DFT (PBE) run on corundum V2O3 (space group R-3c), +4.5% shear strain between [11-20] and [1-100] finished: magnetic moment per atom = 0.45 μB/atom
HSE06@PBE run on InS (space group P-6m2), on the lattice of InSe finished: theoretical direct gap Eg,dir = 1.033 eV; vs lab value: unstrained InS (orthorhombic, Pnnm): smallest direct gap 2.58 eV (single crystal, 10 K, optical absorption)